DFT results

Cd3SeTe2 (I-4m2), at 1.5 GPa by WC → theoretical band gap 0.56 eV
NaCl-type thallium monobromide by PBE → theoretical band gap 2.37 eV [measured: TlBr (CsCl type, Pm-3m): band gap 2.68 eV]
GeSi4 (R-3m), +5.4% shear strain between [11-20] and [1-100] by PBEsol → theoretical band gap 0.00 eV [measured: Si0.8Ge0.2 (alloy, amorphous): optical gap 1.62 eV (film, hydrogenated (a-Si1-xGex:H), glow discharge)]
Bi2GaLaO6 (R3, rhombohedral) by HSE06 → theoretical band gap 3.59 eV
wurtzite beryllium monoxide, under uniaxial strain of +0.8% in the [0001] direction by HSE06@PBE → theoretical band gap 9.46 eV [measured: unstrained BeO (wurtzite, P63mc): band gap 10.6 eV]
Ge3N4 (trigermanium tetranitride) (I-43d, cubic), under uniaxial strain of -1.2% in the [110] direction by PBEsol → theoretical band gap 1.89 eV
PbHfTa2Se8 (Cm), on the lattice of PbTiTa2Se8 by AM05 → theoretical band gap 0.00 eV
Al8SrBa (Cmmm, orthorhombic), under uniaxial strain of +0.8% in the [100] direction by PBEsol → theoretical band gap 0.00 eV
Hg2SeTe (P3m1, trigonal), under uniaxial strain of +2% in the [11-20] direction by HSE06 (remark: doubtful: the gap is so narrow that the bands may be crossed or inverted) → theoretical band gap 0.06 eV
PbZrO3 (lead(II) zirconate) (P4mm, tetragonal) by LDA → theoretical band gap 2.09 eV
LuLaF6 (P2/m, monoclinic), under uniaxial strain of +1.6% in the [010] direction by HSE06@PBE (remark: doubtful: the result may have an error that comes from the set-up or the analysis) → theoretical band gap 11.05 eV
WSTe (P-6m2, hexagonal), under uniaxial strain of +2% in the [1-100] direction by PBE+D3(BJ) → theoretical band gap 0.00 eV